According to DFT (PBE), W has a mean atomic volume of 16.0 Å³ per atom. In experiments on it, the volume is 15.85 Å³/atom (diffraction).
According to DFT (PBE), rutile WO2 (P42/mnm) has a mean atomic volume of 11.1 Å³ per atom. In experiments on WO2 (P21/c), the volume is 11.09 Å³/atom (diffraction).
According to PBE+U, K2FeSi2O6 (C222_1, orthorhombic) has a mean atomic volume of 15.6 Å³ per atom.
According to PET-OMat-S+D3(BJ) (machine-learned potential), Ga2AlP3 (Cm, monoclinic) has a mean atomic volume of 20.2 Å³ per atom.
According to DFT (PBEsol), KLaHf2O6 (P4/mmm) (at 6 GPa) has a mean atomic volume of 13.2 Å³ per atom.
According to PET-OMAD-S (machine-learned potential), ZnTe (P6222) has a mean atomic volume of 25.2 Å³ per atom. When ZnTe (F-43m) is measured, the volume is 28.22 Å³/atom (diffraction).
According to PET-OMat-S (machine-learned potential), K2TaNbO6 (P4/mmm, tetragonal) (under uniaxial strain of -1.2% in the [001] direction) has a mean atomic volume of 13.1 Å³ per atom.
At the SevenNet-l3i5 (machine-learned potential) level, Ga2GeSiO7 (Cm, monoclinic) shows a mean atomic volume of 11.4 Å³ per atom.
According to DFT (PBE), SnSiSe4 (C2) has a mean atomic volume of 33.6 Å³ per atom.
At the PET-OMAD-S+D3(BJ) (machine-learned potential) level, ordered W0.25Mo0.75S2 (P-6m2, hexagonal) (under uniaxial strain of +1.5% in the [11-20] direction) shows a mean atomic volume of 16.5 Å³ per atom.
According to MACE-MPA-0 (machine-learned potential), SrGeO3 (R32) has a mean atomic volume of 13.3 Å³ per atom. In the lab, SrGeO3 (C2/c) shows a volume of 15.91 Å³/atom (293 K, diffraction).
At the DFT (PBEsol) level, Ni2HfTiO6 (R3) shows a mean atomic volume of 10.4 Å³ per atom.
At the PBE+U level, Eu2Pt9Ga (Cmmm, orthorhombic) shows a mean atomic volume of 18.9 Å³ per atom.
According to DFT (LDA), ZrSiO4 (F-43m, cubic) has a mean atomic volume of 22.9 Å³ per atom. Measurements on ZrSiO4 (I41/amd) find a volume of 10.97 Å³/atom (diffraction).
According to DFT (PBE), KO (P-62m, hexagonal) has a mean atomic volume of 18.8 Å³ per atom. When KO (Cmce) is measured, the volume is 19.10 Å³/atom (diffraction).
According to SevenNet-l3i5 (machine-learned potential), FePt2Ni (P4/mmm) (at 3 GPa) has a mean atomic volume of 13.6 Å³ per atom.